Simulation summary

compound; space group; system; experiment; functional; remark; result
orthorhombic strontium sulfide (SrS2); Immm; keeping the BaS2 lattice; -; DFT (r2SCAN); -; calculated lowest direct band-gap energy E_dir 2.074 eV
GaAl4AsSb4; R3m; -1.5% biaxial strain in the (0001) plane; -; hybrid DFT (HSE06); -; "calculated lowest direct band-gap energy E_dir 0.532 eV; energy difference ΔE with respect to the unstrained lattice 5.116 meV atom⁻¹; avg. in-plane stress (+ = tension) -1.997 GPa"
BaMgOPo; P63mc; +2% biaxial strain in the (0001) plane; -; HLE17; -; calculated lowest direct band-gap energy E_dir 2.770 eV
orthorhombic S2Sc2Te; Immm; -; -; GW (G0W0@HSE06); -; calculated lowest direct band-gap energy E_dir 2.656 eV
monoclinic Li3PSe3Te; Cm; -; -; hybrid DFT (HSE06); -; calculated lowest direct band-gap energy E_dir 2.608 eV
trigonal GaO3Si; P-31m; shear strain of +2.25% between the [0001] and [11-20] directions; -; BEEF-vdW; -; calculated lowest direct band-gap energy E_dir 3.540 eV
SeO2; P42/mbc; -; -; HISS; -; calculated lowest direct band-gap energy E_dir 6.128 eV
rhombohedral Ag3S3SeV; R3m; -; -; hybrid DFT (HSE06); -; "calculated lowest direct band-gap energy E_dir 1.908 eV; hole effective mass mh* harmonically averaged over directions 0.702 m_0"
monoclinic Ca6SSeTe4; C2/m; -; -; PBE0; -; calculated lowest direct band-gap energy E_dir 3.127 eV
monoclinic silver indium iodide (Ag3In2I5); C2/m; -; -; HSEsol; -; calculated lowest direct band-gap energy E_dir 2.556 eV
zinc blende Si0.5Ge0.5; F-43m; -1.2% (110) biaxial strain; -; TPSSh; -; "calculated lowest direct band-gap energy E_dir 2.752 eV; energy difference ΔE with respect to the unstrained lattice 7.495 meV atom⁻¹; avg. in-plane stress (+ = tension) -2.518 GPa"
rhombohedral As2Se3; R-3m; +2.4% (0001) biaxial strain; unstrained As2Se3 (phase not stated): smallest direct gap 2.2 eV (single crystal, optical absorption and photoconduction); HSE06+D3; -; "calculated lowest direct band-gap energy E_dir 0.724 eV; energy difference ΔE with respect to the unstrained lattice 10.39 meV atom⁻¹; avg. in-plane stress (+ = tension) 2.974 GPa"
hexagonal Cd3S2Te; P6_3mc; -; -; hybrid DFT (HSE06); -; calculated lowest direct band-gap energy E_dir 0.748 eV
HfTiO4; I41/amd; -; -; DFT (r2SCAN); -; calculated lowest direct band-gap energy E_dir 4.045 eV
monoclinic ordered In0.6Ga0.4P0.4Sb0.6; C2; -; -; TASK; -; calculated lowest direct band-gap energy E_dir 0.929 eV
zinc oxide (ZnO); -; -1.2% (10-10) biaxial strain; unstrained ZnO (wurtzite, P63mc): band gap 3.37 eV; DFT-PBEsol; -; calculated lowest direct band-gap energy E_dir 0.702 eV
chalcopyrite CuInS2; I-42d; -3% (100) biaxial strain; unstrained CuInS2 (I-42d): band gap 1.5 eV (optical absorption and thermoreflectance); hybrid DFT (HSE06); -; "calculated lowest direct band-gap energy E_dir 1.297 eV; energy difference ΔE with respect to the unstrained lattice 9.372 meV atom⁻¹; avg. in-plane stress (+ = tension) -2.373 GPa"
tetragonal AsB2N; P-4m2; +1.6% strain along [001], no Poisson relaxation; -; DFT (r2SCAN); -; calculated lowest direct band-gap energy E_dir 0.186 eV
Zn3Hg3Se2S4; Cm; -; -; DFT-PBEsol; -; calculated lowest direct band-gap energy E_dir 0.312 eV
orthorhombic BaOSZn; Cmcm; -; -; TPSS; -; calculated lowest direct band-gap energy E_dir 2.530 eV
monoclinic silver phosphide (AgP2); P2_1/c; -1% (100) biaxial strain; -; MS2; -; calculated lowest direct band-gap energy E_dir 0.896 eV
orthorhombic SSeTe4Zn6; I222; -; -; DFT-PBEsol; -; calculated lowest direct band-gap energy E_dir 0.462 eV
chalcopyrite As2SnZn; -; -; band gap 0.7 eV (polycrystal, thermal gap from Arrhenius slope of high-temperature conductivity); evGW0@r2SCAN; -; calculated lowest direct band-gap energy E_dir 0.658 eV
trigonal Hg2Mg4SeTe5; P3m1; uniaxial strain ε = -0.8% along [11-20]; -; evGW@r2SCAN; -; calculated lowest direct band-gap energy E_dir 0.840 eV
SrZnO2; R-3m; +1.2% biaxial strain in the (0001) plane; SrZnO2 (Pnma): band gap 3.95 eV (nanostructure, optical absorption edge); DFT-PBEsol; -; calculated lowest direct band-gap energy E_dir 3.011 eV
hexagonal BBiCa3O3; P6_3/mmc; keeping the Ca3BSbO3 lattice; -; RS-DDH; -; calculated lowest direct band-gap energy E_dir 3.013 eV
monoclinic ordered Hf0.75Zr0.25O2; C2/m; -; -; DFT-PBEsol; -; calculated lowest direct band-gap energy E_dir 3.740 eV
trigonal indium gallium arsenide (InGa5As6); P31m; -; -; DD-RSH-CAM; -; calculated lowest direct band-gap energy E_dir 1.069 eV
tetragonal mercury fluoride (HgF); I4/mmm; -; -; rVV10; -; calculated lowest direct band-gap energy E_dir 2.168 eV
CaTiN2; Pmmn; -; -; hybrid DFT (HSE06); -; calculated lowest direct band-gap energy E_dir 1.796 eV
monoclinic Se2Te; C2/m; uniaxial strain ε = +2% along [001]; -; DFT (LDA); doubtful: the gap is so narrow that the bands may be crossed or inverted; calculated lowest direct band-gap energy E_dir 0.388 eV
rhombohedral calcium lead telluride (CaPbTe2); R-3m; -; -; GW (G0W0@PBE); -; calculated lowest direct band-gap energy E_dir 2.097 eV